DFT results

According to r2SCAN, AgCuZnGeTe<sub>4</sub> (I-4) has a cell volume per atom of 29 Å³ per atom. At the r2SCAN+D3(BJ) level, Y<sub>3</sub>BiS<sub>4</sub>Se<sub>2</sub> (Pm) shows a cell volume per atom of 27 Å³ per atom. At the PBEsol level, intermetallic TiNiPt<sub>3</sub> (Cm) shows a cell volume per atom of 14 Å³ per atom. At the HSE12s level, intermetallic La<sub>4</sub>CuIn<sub>3</sub> (Pmm2) shows a cell volume per atom of 32 Å³ per atom. According to SCAN, Al<sub>2</sub>AsSb (P3m1) (pressure: 1 GPa) has a cell volume per atom of 26 Å³ per atom. According to r2SCAN, CsZnInBr2Cl4 (C2) has a cell volume per atom of 33 Å³ per atom. According to EAM (force field), intermetallic WPt (P-1) (remark: doubtful) has a cell volume per atom of 17 Å³ per atom. As measured, NiMn (Pm-3m) has a volume of 13.23 Å³/atom (diffraction). According to MACE-MPA-0 (machine-learned potential), B2 NiMn (Pm-3m) has a cell volume per atom of 13 Å³ per atom.